Simulation summary

According to DFT-PBEsol, tetragonal vanadium molybdenum germanide V2MoGe2 (space group P4/mbm) (remark: without LO-TO splitting) has a highest phonon wavenumber at q = 0 (without LO–TO splitting) of 333 1/cm.

At the DFT-HSE06 level, CaH2 (space group Fm-3m) (-1% biaxial strain in the (001) plane) shows a crystal density of 1.779 g/cm3, a mean nearest-neighbour distance of 2.337 Å, a shortest Ca–neighbor distance in the first coordination shell of 2.337 Å, a largest Ca–ligand distance in the first coordination shell of 2.337 Å and an ε_zz (z normal to the (001) plane) of 0.378 %. Measurements on unstrained CaH2 (orthorhombic, Pnma) find a density of 1.9 g/cm³ (calculated from unit cell).

According to rev-vdW-DF2, monoclinic ordered W0.5Mo0.5Se0.25Te1.75 (space group Cm) (+1% biaxial strain in the (100) plane) has a V/N of 25.2 Å³ per atom.

At the DFT-PBEsol level, weberite-type NbGd3O7 (space group C2221) (at 10 GPa) shows a calculated bandgap energy of 2.27 eV.

According to mBEEF, tetragonal HfAc2N2S2 (space group I4/mmm) has a V/N of 19.9 Å³ per atom.

According to HSE06@PBE, elpasolite CABB (+2% biaxial strain in the (111) plane) has a calculated bandgap energy of 2.03 eV. Measurements on unstrained Cs2AgBiBr6 (double perovskite, Fm-3m) find a band gap of 1.95 eV (single crystal, indirect).

At the DFT-r2SCAN level, rhombohedral indium nickel fluoride InNiF6 (space group R-3) (spins ferromagnetic) shows a magnetic moment per atom of 0.12 μB/atom.

At the DFT-PBEsol level, orthorhombic Ir-Cu-Al compound IrCu2Al4 (space group Cmmm) shows an elastic-constant Debye temperature T_D of 486.1 K.

According to DFT-r2SCAN, PbGe2SSe2 (space group Imm2) (at 4 GPa) has a V/N of 22.8 Å³ per atom.

According to GFN1-xTB (tight binding), AgCu2Cl4 (space group P-42m) (at 4 GPa) has a V/N of 21.8 Å³ per atom.

According to DFT-r2SCAN, Ni2FeCo (space group I-4m2) has an E_f of -0.06 eV atom⁻¹.

At the DFT (LDA) level, MgScRhPt (space group F-43m) shows a N(E) within ~0.2 eV of E_F of 0.485 states/eV per atom and an average band velocity magnitude at E_F of 4.149 10⁵ m/s.

At the DFT-PBEsol level, monoclinic lead tin mercury sulfide Pb3Sn2HgS6 (space group C2/m) shows an average distance from the S site to its 6 nearest neighbors of 2.896 Å.

At the DFT-PBEsol level, orthorhombic Ta-V-Co compound Ta3VCo2 (space group Fmm2) shows an E_f of -0.20 eV atom⁻¹.

At the PET-MAD-S 1.6 (machine-learned potential) level, trigonal sodium iron aluminum hydride NaFeAlH6 (space group P312) (+1.5% biaxial strain in the (0001) plane, other dimensions held) shows a total energy per atom referenced to zero strain of 2.381 meV/atom and a direction-averaged in-plane stress σ_ip (positive for tension) of 2.769 GPa.

At the DFT-PBEsol level, cubic InF3 (indium(III) fluoride) (space group Pm-3m) shows an ε_s of 6.0.

According to DFT (LDA), orthorhombic Hf-Fe-Cu compound Hf3FeCu (space group Fmmm) has a N(E) within ~0.2 eV of E_F of 0.894 states/eV per atom.

According to M06-HF, rhombohedral AlSCl (space group R3m) has a calculated direct gap E_g,dir of 10.51 eV.

According to r²SCAN+D3(BJ), monoclinic C2H9N11O8 (space group C2/c) (at 2 GPa) has a unit-cell edge length a of 11.32 Å, a lattice parameter b of 8.043 Å, a lattice parameter c of 12.11 Å, a crystal density of 2.082 g/cm3, a mean nearest-neighbour distance of 1.141 Å and a shortest C–neighbor distance in the first coordination shell of 1.309 Å. Experiment gives C2H9N11O8 (C2/c) a = 11.682, b = 8.145, c = 13.002 Å (single crystal, 85 K, single-crystal X-ray diffraction, on the paper's own axes).

According to DFT-r2SCAN, rhombohedral titanium niobium nitride Ti3Nb4N7 (space group R-3m) (at 1.5 GPa) has a N(E) within ~0.4 eV of E_F of 0.440 states/eV per atom.

According to r²SCAN+D3(BJ), triclinic C18H8B2N4O4 (space group P-1) (at 2 GPa) (remark: without LO-TO splitting) has a highest phonon wavenumber at q = 0 (without LO–TO splitting) of 3279 1/cm.

At the GFN1-xTB (tight binding) level, zincblende beryllium selenide (space group F-43m) (-2% biaxial strain in the (111) plane) shows a total energy per atom referenced to zero strain of 10.10 meV/atom and a direction-averaged in-plane stress σ_ip (positive for tension) of -4.941 GPa.

At the SevenNet-l3i5 (machine-learned potential) level, Mg4Ta2O9 (space group P321) (remark: without LO-TO splitting) shows a highest phonon wavenumber at q = 0 (without LO–TO splitting) of 798 1/cm. Measurements on Mg4Ta2O9 (P-3c1) find a highest zone-centre phonon of 823 cm⁻¹ (powder, 84 K, Raman scattering).

At the r²SCAN+SOC level, hexagonal Li-Ir-Au-In compound Li4IrAuIn2 (space group P-6m2) (on the lattice of Mg4IrAuIn2) (remark: doubtful) shows a N(E) within ~0.2 eV of E_F of 0.471 states/eV per atom.